DFT results

Formula & Symmetry & experimental value & Functional & Remark & Result \\
\hline
BaZnSi & P63/mmc & volume 26.90 Å³/atom (diffraction) & optB86b-vdW & - & volume 26 Å³ per atom \\
trigonal Mg2Al2TeSe4 (0001) & No. 164 & - & r2SCAN+rVV10 & - & ionization potential 4.0 eV \\
TiIr3Al2 & C2/m & - & r2SCAN meta-GGA & - & net magnetic moment 0.0 μB per atom \\
defect chalcopyrite CdGa2S4 & No. 82 & electronic permittivity 6.2 (along c, 300 K) & r2SCAN meta-GGA & - & electronic permittivity 5.36; lowest optical vibration at Γ 83 cm⁻¹; highest vibration at Γ, with the longitudinal shift 389 cm⁻¹; mean frequency of the polar vibrations 162 cm⁻¹ \\
tetragonal AgHg2AlS4 & No. 82 & - & AMSET without the carriers' screening of phonons (r2SCAN's bands fitted to HSE06's, with spin-orbit coupling) & - & mobility of electrons at 600 K by AMSET 58 cm²/(V s); peak power factor with electrons at 600 K by AMSET 2.8 μW/(cm K²); Seebeck coefficient with 10¹⁹ electrons per cm³ at 600 K by AMSET -180 μV/K; peak figure of merit with electrons at 600 K for an assumed lattice 0.15; mobility of electrons at 600 K by AMSET along the second-best axis 60 cm²/(V s); rate at which polar phonons scatter electrons in the pure crystal at 600 K 148.0 per ps \\
BaO3 & Aea2 & - & G0W0@r2SCAN & - & calculated excess of the least direct gap over the band gap by G0W0, before the exciton 0.00 eV \\
orthorhombic SrV2O5 & No. 59 & - & r2SCAN meta-GGA & without scattering by spins & lattice thermal conductivity along a at 300 K by the Boltzmann equation in r2SCAN 9.54 W/(m K); lattice thermal conductivity along b at 300 K by the Boltzmann equation in r2SCAN 6.71 W/(m K); lattice thermal conductivity along c at 300 K by the Boltzmann equation in r2SCAN 4.36 W/(m K); mean lattice thermal conductivity with one isotope of each element at 300 K by the Boltzmann equation in r2SCAN 6.89 W/(m K); lattice thermal conductivity in its best direction at 300 K by the Boltzmann equation in r2SCAN 9.54 W/(m K) \\
tetragonal ZrTi2Bi & No. 131 & - & r2SCAN+rVV10 & - & net magnetic moment 0.0 μB per atom \\